{"compound": "Ga4Mo(100) surface", "space_group": "Im-3m", "system": "terminated by half a plane of Mo over 4 Ga", "method": "r2SCAN", "work function [eV]": 3.12}
{"compound": "SrAl4", "space_group": "I4/mmm", "system": "(112) surface, ending in Al over SrAl2", "method": "r2SCAN", "work function [eV]": 3.80, "measured": "SrAl4 (body-centred tetragonal, I4/mmm): work function 3.05 eV (film, (001) face, UPS secondary electron cutoff)"}